formula, symmetry, theory, remark, total magnetic moment per atom [μB per atom], experimental value
ZrFe4Ru, F-43m, DFT-r2SCAN, -, 1.88, -
Tm2S3, P-1, DFT-r2SCAN, 4f moments left out, 0.00, -
BHF2, P3121, optB86b-vdW, -, 0.00, -
CaAl₂Si₂O₈, P4₂nm, DFT-r2SCAN, -, 0.00, -
NbNiGa, F4̄3m, DFT-r2SCAN, -, 0.00, -
NaCl₃, Pm3̄n, DFT-r2SCAN, -, 0.00, -
BaLaCo₂O₆, P4/nmm, DFT-r2SCAN, -, 0.50, "Ba0.5La0.5CoO3 (P4/mmm): saturation moment per atom 0.3 μB (5 K, SQUID magnetometry)"
TlSbB2O6, Ama2, DFT-r2SCAN, -, 0.00, -